Computed values

MnP-type CrP [#62]
functional: DFT-PBEsol
volume: 11.7 Å³/atom
measured: volume = 12.47 Å³/atom (diffraction)

tetragonal CaCu2O2 [#141]
functional: PBE+D3
volume: 13.0 Å³/atom

tetragonal TiFePd3Ni3 [#115]
functional: SevenNet-l3i5 (machine-learned potential)
volume: 13.2 Å³/atom

rhombohedral Mg3ZnO4 [#166]
functional: DFT-PBEsol
volume: 9.5 Å³/atom

cubic Ni3Fe [#225]
functional: DFT-PBEsol
volume: 10.7 Å³/atom
measured: Ni3Fe (Pm-3m): volume = 11.14 Å³/atom (diffraction)

rhombohedral YSc2GaN4 [#160], R3m ordering, 20% unlike pairs
functional: DFT-PBE
volume: 11.9 Å³/atom

Pb6SnSe7 [I4/mmm], -1% uniaxial strain along [001]
functional: DFT-PBE
volume: 29.5 Å³/atom

CsSrF3 [Pm-3m]
functional: DFT-PBEsol
volume: 21.2 Å³/atom

tetragonal TaAs [#109], (110)-plane biaxial strain: +1.5%
functional: DFT-r2SCAN
volume: 17.8 Å³/atom

trigonal ScCu2InO4 [#164], (0001)-plane biaxial strain: -3%
functional: PET-OMAD-S+D3(BJ) (machine-learned potential)
volume: 12.3 Å³/atom

trigonal MnNi4Co5 [#156], -1.5% uniaxial strain parallel to [1-100]
functional: PET-OMat-S (machine-learned potential)
volume: 10.7 Å³/atom

cubic MnFe [#221], +1.5% uniaxial strain parallel to [111]
functional: MEAM (force field)
volume: 12.1 Å³/atom

monoclinic Ga3PAs2 [#9], (010)-plane biaxial strain: +2.25%
functional: GFN1-xTB (tight binding)
volume: 24.2 Å³/atom

monoclinic MgH4ZnO4 [#10], (100)-plane biaxial strain: +1.2%
functional: PBE+D3(BJ)
volume: 8.2 Å³/atom

cubic SrSnO3, at p = 8 GPa
functional: WC
volume: 13.0 Å³/atom
measured: SrSnO3 (Pnma) at ambient pressure: volume = 13.13 Å³/atom (diffraction)

Hf4Al3C6 [P63/mmc]
functional: MACE-MPA-0 (machine-learned potential)
volume: 12.1 Å³/atom

orthorhombic PtNiSi2 [#31]
functional: WC
volume: 13.6 Å³/atom

η-Hf3N2 [R-3m], +2% uniaxial strain along [0001]
functional: MACE-MPA-0 (machine-learned potential)
volume: 14.0 Å³/atom

VNbC [P2/m]
functional: DFT (LDA)
volume: 12.0 Å³/atom

trigonal LaLuO3 [#156], +1% uniaxial strain parallel to [0001]
functional: DFT-PBEsol
volume: 14.4 Å³/atom

MgCd2SSe2 [P-3m1]
functional: PET-OMat-S (machine-learned potential)
volume: 21.8 Å³/atom

hexagonal RbNaBeF4 [#173]
functional: DFT-PBEsol
volume: 16.4 Å³/atom

tetragonal AlGa4As5 [#82]
functional: DFT-PBEsol
volume: 22.7 Å³/atom

siderite (FeCO3) [R-3c], -1.6% biaxial strain in the (0001) plane
functional: SevenNet-l3i5 (machine-learned potential)
volume: 10.0 Å³/atom
measured: unstrained FeCO3 (R-3c): volume = 9.75 Å³/atom (diffraction)